| formula | space group | theory | result | measured |
|---|---|---|---|---|
| Li3As | Fm-3m | DFT-r2SCAN | magnetic moment 0.00 μB per atom | - |
| Ta3Nb4V | Im-3m, #229 | DFT-r2SCAN | volume 17.7 Å³ per atom | - |
| Li2NiSi | F-43m, #216 | DFT-r2SCAN | calculated band gap 0.00 eV | - |
| Y2Ti2O5Se2 | I4/mmm, #139 | DFT-HSE06 | volume 15.6 Å³ per atom | - |
| Sr4Co3O9 | Cm | r2SCAN+U | density 5.49 g/cm³ | - |
| LiMnVO5 | P-6, #174 | r2SCAN+U | volume 12.6 Å³ per atom | - |
| Mn9O8Br2 | P-4m2, #115 | r2SCAN+U | density 4.40 g/cm³; energy above competing phases 45 meV/atom | - |
| Na5Pd3Pb4 | P-62m, #189 | DFT-r2SCAN | density 7.06 g/cm³; energy above competing phases -11 meV/atom; states at Fermi level 0.40 per eV per atom | - |
| FeSbO2F4 | Cc | r2SCAN+U | magnetic moment 0.00 μB per atom | - |
| Rb2MnBr4 | I4/mmm, #139 | r2SCAN+U | calculated least direct gap 4.23 eV | - |
| FeSb2O6 | P4_2/mnm, #136 | DFT-PBE | largest atomic moment 3.51 μB; magnetisation 0.45 T; size of the spin polarisation at Fermi level 82 %; lead of parallel spins over the best other order 3 meV per magnetic atom | - |
| Ca2MnFe2O8 | C2, #5 | DFT-r2SCAN | formation energy -2.21 eV per atom | - |
| NaFeO2 | Cmc2_1, #36 | r2SCAN+U | volume 12.7 Å³ per atom | NaFeO2 (Pna21): volume = 13.60 Å³/atom (diffraction) |
| BaAlSi | P-6m2, #187 | DFT-PBEsol | logarithmic mean energy of the phonons that couple 12.2 meV; London penetration depth without defects 75 nm; coherence length without defects 106 nm; spread of the superconducting gap over the Fermi surface 26 %; product of λ and the phonons' mean square energy 185 meV² | - |
| NaNiO | I4/mmm, #139 | DFT-r2SCAN | spin polarisation of a current along its best direction 0.0 %; largest altermagnetic splitting 0.00 eV; mean altermagnetic splitting 0.000 eV; lead of the best altermagnetic order over the best other -136.0 meV per magnetic atom | - |
| YPt2Al | Pnma, #62 | DFT-PBE | density 11.36 g/cm³; cohesive energy 5.83 eV/atom; states at Fermi level 0.54 per eV per atom | - |